Computed values

According to MACE-MPA-0 (machine-learned potential), BaIrIn₂ [Cmcm] (under 3 GPa pressure) has a cell volume per atom of 25.4 Å3/atom. As measured, BaIrIn2 (Cmcm) at ambient pressure has a volume of 25.71 Å³/atom (diffraction).
At the DFT-LDA level, MgPtNiIn [F-43m] shows a cell volume per atom of 14.9 Å3/atom.
At the HSE06 hybrid DFT level, PdCu₃Au₃In₅ [P3m1] shows a cell volume per atom of 20.0 Å3/atom.
According to MACE-MPA-0 (machine-learned potential), BaPdRhGe₂ [F222] (I-4m2-ordered) (remark: doubtful) has a cell volume per atom of 22.5 Å3/atom.
According to PET-MAD-S 1.6 (machine-learned potential), Pd3S [Cmcm] (-3% uniaxial strain along [100]) has a cell volume per atom of 15.8 Å3/atom.
According to DFT (PBEsol), LiSb₃O₈ [C2/m] has a cell volume per atom of 13.2 Å3/atom. When LiSb3O8 (P21/c) is measured, the volume is 11.20 Å³/atom (diffraction).
According to DFT (PBEsol), Ta₂W₃Co₄ [P-3m1] has a cell volume per atom of 13.9 Å3/atom.
According to PET-MAD-S 1.6+D3(BJ) (machine-learned potential), TiSnS₄ [I-4] has a cell volume per atom of 25.7 Å3/atom.